Calculated properties

| Formula | Symmetry | Case | experiment | Functional | Calculated band gap [eV] |
|---|---|---|---|---|---|
| ZnTe | F-43m | - | band gap 2.26 eV | DD-RSH-CAM | 2.58 |
| In3Al2GaP6 | No. 12 | - | - | HSE06 | 0.00 |
| ordered GaP0.6Sb0.4 | No. 119 | on the lattice of In5P3Sb2 | - | HSEsol | 0.00 |
| Ra2ZnTeO6 | Fm-3m | - | - | r2SCAN | 1.18 |
| TiNBr | R-3m | on the lattice of ZrNBr | - | HSE06+D3(BJ) | 1.88 |
| In2Ga4AlP7 | Imm2 | - | - | HISS | 2.35 |
| Ag2P2O7 | No. 12 | +2.25% shear strain between [001] and [010] | - | rVV10 | 0.00 |
| Ti2RhSi2 | No. 127 | - | - | OFR2 | 0.00 |
| MoIrSi | No. 74 | - | - | HISS | 0.00 |
| montroydite (mercury monoxide) | No. 62 | -2% biaxial strain in the (001) plane | unstrained HgO (Pnma): band gap 2.21 eV (300 K) | evGW0@r2SCAN | 2.85 |
| SiSe2F5 | No. 12 | +2.25% shear strain between [100] and [010] | - | v2-sregTM | 0.00 |
| Cd4Hg2S3TeSe2 | No. 8 | -3.6% biaxial strain in the (001) plane | - | WC | 0.00 |